Computed values

compound  space group  case  method  remark  result  lab value
monoclinic Bi14Mo5O36  C2  -  hybrid DFT (HSE06)  -  calculated band gap 3.64 eV  -
orthorhombic AgNiVO4  Pnma  -  r2SCAN+rVV10  -  shear modulus 44 GPa; Young's modulus 120 GPa  -
monoclinic PdSi23O48  C2  -  DFT (r2SCAN)  -  shear modulus 35 GPa; Young's modulus 80 GPa  -
tetragonal Ni3As4O8  P-42_1c  -  r2SCAN+U  -  formation energy -1.15 eV per atom  -
orthorhombic MnAl  Pnma  nonmagnetic calculation  DFT (r2SCAN)  -  density 5.60 g/cm³; cohesive energy 3.28 eV/atom; states at Fermi level 0.939 per eV per atom  MnAl (τ (L1_0), P4/mmm): density 5.2 g/cm³
monoclinic ScVO4  P2/c  -  r2SCAN+U  -  density 4.34 g/cm³  ScVO4 (I41/amd): density 3600 kg/m³, or 3.6 g/cm³
monoclinic TlBiMoO5  C2/m  -  DFT (r2SCAN)  -  volume 17.8 Å³ per atom  -
tetragonal RhPdGa2  P4/mmm  -  DFT (r2SCAN)  -  volume 14.1 Å³ per atom  -
tetragonal YPd5Hg2(001)  I4/mmm  -  DFT (r2SCAN)  -  work function 4.52 eV  -
MgNiTa4O12  Cmmm  (100) surface  DFT (r2SCAN)  -  surface energy 1.07 J/m²  -
orthorhombic MoGaAl  Amm2  -  DFT (r2SCAN)  -  net magnetic moment 0.00 μB per atom  -
monoclinic KC3ON4H  C2/c  element: N  r2SCAN, with a core hole  -  mean N 1s binding energy with a core hole 397.18 eV; range of the N 1s binding energies over the sites 2.09 eV  -
rhombohedral Mg8FeMo15O32  R-3m  -  r2SCAN+U  -  shear modulus 47 GPa; Young's modulus 127 GPa  -
trigonal Ba3NiTa2O9  P-3m1  -  r2SCAN+U  -  bulk modulus 154 GPa  -
rhombohedral KScS2  R-3m  P atom occupying a S lattice site  the study of a defect (r2SCAN, against HSE06's band edges, with one trapped carrier's self-interaction removed)  -  defect's formation energy in mid-gap, under the growth that favours it 1.19 eV  -
orthorhombic TaO2Cl  Cmcm  -  hybrid DFT (HSE06)  -  calculated least direct gap 4.02 eV; calculated band gap with spin-orbit coupling 3.76 eV; density 5.23 g/cm³; energy above competing phases 19 meV/atom  -
orthorhombic Pt2SnSb  Pmmn  -  DFT (r2SCAN)  -  net magnetic moment 0.00 μB per atom  -
brannerite-type MgV2O6(11-2)  -  -  r2SCAN+rVV10  -  surface energy 1.10 J/m²  -
orthorhombic SrMnO3  Pnma  -  hybrid DFT (HSE06)  -  calculated least direct gap 4.18 eV  SrMnO3 (4H hexagonal perovskite, P63/mmc): band gap 2.5 eV (film, UV-Vis transmission)
tetragonal Ba2CaIn2O6(001)  I4/mmm  -  DFT (r2SCAN)  -  surface energy 0.65 J/m²  -
monoclinic Ag2Au7Al3O6(131)  C2/m  -  DFT (r2SCAN)  -  work function 5.21 eV  -
RaNbO3  Pm-3m  (310) surface  r2SCAN+rVV10  -  surface energy 1.57 J/m²  -
trigonal Ba6Ca4V6O25  P-3  -  DFT (r2SCAN)  -  net magnetic moment 0.00 μB per atom  -
monoclinic CaNdGa3O7  P2_1  -  hybrid DFT (HSE06)  4f moments left out  net magnetic moment 0.00 μB per atom  -